Computed values

Compound & Space group & System & Method & Remark & Result & experiment \\
\hline
PdNi3Ge4 & Pm & - & GGA-PBE & - & atomic volume 14 Å³ per atom & - \\
CdMgZn2Se4 & P-42m & +1.6% biaxial strain in the (110) plane & PET-OMat-S (machine-learned potential) & - & strain energy 3.851 meV atom⁻¹; mean biaxial stress (tension positive) 1.461 GPa & - \\
BiLiS$_2$ & Amm2 & - & PET-OMat-S (machine-learned potential) & - & atomic volume 23 Å³ per atom & - \\
SnSSe & - & 2D sheet & PBE+SOC & doubtful & CBM depth below vacuum 5.3 eV & - \\
4H-carborundum & P6$_3$mc & (0001) plane strained biaxially by +0.75% & PET-OMat-S (machine-learned potential) & without LO-TO splitting & highest Γ-point phonon frequency 892 1/cm & unstrained SiC (3-layer polytype, F-43m): highest zone-centre phonon = 795 cm⁻¹ (Raman) \\
SiGe & Pmna & - & GGA-PBE & - & unit-cell parameter a 3.971 Å; lattice parameter b 7.949 Å; c-axis lattice parameter 5.598 Å; ρ$_{calc}$ 3.786 g/cm3; mean distance to the closest neighbouring atom 2.404 Å; shortest distance between silicon and a neighbouring atom 2.376 Å & - \\
TiCu & P4/nmm & -1.5% biaxial strain in the (001) plane & PET-MAD-S 1.6 (machine-learned potential) & - & atomic volume 14 Å³ per atom & unstrained TiCu (P4/nmm): volume = 14.22 Å³/atom (diffraction) \\
ZnHgS$_2$ & P3m1 & uniaxial [0001] strain of -1.6% & GGA-PBE & - & unit-cell parameter a 4.043 Å; c-axis lattice parameter 6.579 Å; ρ$_{calc}$ 5.886 g/cm3; mean distance to the closest neighbouring atom 2.412 Å; shortest Zn nearest-neighbour distance 2.337 Å; maximum distance from Zn to its first-shell neighbors 2.428 Å & - \\
rhodium aluminide & P-6m2 & - & PET-OMat-S (machine-learned potential) & - & atomic volume 14 Å³ per atom & - \\
WGeO$_4$ & P2$_1$3 & - & HSE06@PBE & - & calculated direct band gap 4.923 eV & - \\
Hg2Re2O7 & Fd-3m & - & GGA-PBE & - & calculated band-gap energy 0.0 eV & - \\
YB12 & Fm-3m & on the lattice of ZrB12 & GGA-PBEsol & doubtful & DOS near E$_F$ (about ±0.4 eV) 0.073 states/eV per atom & - \\
LiVAsO5 & Pnma & +0.75% uniaxial strain along [100] & GGA-PBE & - & atomic volume 12 Å³ per atom & unstrained LiVAsO5 (Pnma): volume = 11.39 Å³/atom (diffraction) \\
In2Ga2AlSb5 & R3m & - & MACE-MPA-0+D3(BJ) (machine-learned potential) & - & formation energy -0.1 eV per atom & - \\
TiTaMo6 & P4/mmm & at 3 GPa & rSCAN & - & calculated band-gap energy 0.0 eV & - \\
Ti$_4$B$_3$C & Pm & ε$_{biax}$ = +2.4% in the (001) plane, all other strains zero & optB88-vdW & - & calculated band-gap energy 0.0 eV & - \\
hafnium zirconate & Pmmn & - & r²SCAN & - & atomic volume 11 Å³ per atom & - \\
spinel Sc$_2$ZnO$_4$ & - & - & GGA-PBEsol & - & calculated direct band gap 3.013 eV & - \\
Lu$_2$Y$_2$La$_2$O$_9$ & P3m1 & - & MACE-MPA-0 (machine-learned potential) & without LO-TO splitting & highest Γ-point phonon frequency 542 1/cm & - \\
SnAuAg$_2$ & Pm & - & GGA-PBEsol & - & formation energy -0.1 eV per atom & - \\
Al$_5$Ni$_3$CoRu & Amm2 & uniaxial [010] strain of +1.5% & LDA & - & DOS near E$_F$ (about ±0.2 eV) 0.566 states/eV per atom; spin polarisation near the Fermi level -1.25 %; largest on-site spin moment 0.131 μB & - \\
zinc-blende cadmium(II) oxide & - & (110) plane strained biaxially by +2% & GGA-PBEsol & - & strain energy 4.395 meV atom⁻¹; mean biaxial stress (tension positive) 2.354 GPa & - \\
Ti$_4$CaSrBa$_2$O$_{12}$ & I4/mmm & (110) plane strained biaxially by -2% & GGA-PBEsol & - & calculated band-gap energy 1.8 eV & - \\
ReWSe$_4$ & - & 2D sheet, in-plane strain: +2.4%, biaxial & LDA & - & electron work function 5.1 eV & - \\
PdNiZn2 & P4/mmm & - & GGA-PBE & - & minimum optical phonon frequency ω$_{min}$ at the Γ point (imaginary modes negative) 139.2 1/cm & - \\
In$_4$Pd$_2$Gd$_5$ & Pbam & - & PBE+U & - & unit-cell parameter a 8.121 Å; lattice parameter b 18.51 Å; c-axis lattice parameter 3.725 Å & - \\
PbSiCl$_6$ & C2 & uniaxial [100] strain of +2.4% & HSE06@PBE & - & calculated direct band gap 4.804 eV & - \\
AlGa$_6$N$_7$ & C2/m & (100) plane strained biaxially by +0.5% & r²SCAN & - & strain energy 0.609 meV atom⁻¹; mean biaxial stress (tension positive) 2.085 GPa & - \\
Al$_2$Ga$_4$N$_5$Sb & Pm & - & LAK & doubtful & DOS near E$_F$ (about ±0.4 eV) 0.091 states/eV per atom & - \\
Zn$_6$SSe$_3$Te$_2$ & P3m1 & P = 1.5 GPa & HSE06@PBE & - & calculated direct band gap 1.190 eV & - \\
silicon dioxide & P1 & (001) plane strained biaxially by -1.2% & PET-MAD-S 1.6 (machine-learned potential) & - & atomic volume 17 Å³ per atom & unstrained SiO2 (P1): volume = 14.74 Å³/atom (diffraction) \\
Pb$_2$SSe & P4/mmm & P = 3 GPa & PBE+SOC & doubtful: the gap is so narrow that the bands may be crossed or inverted & calculated direct band gap 0.059 eV & PbS0.5Se0.5 (alloy, Fm-3m) at ambient pressure: band gap = 0.33 eV (300 K) \\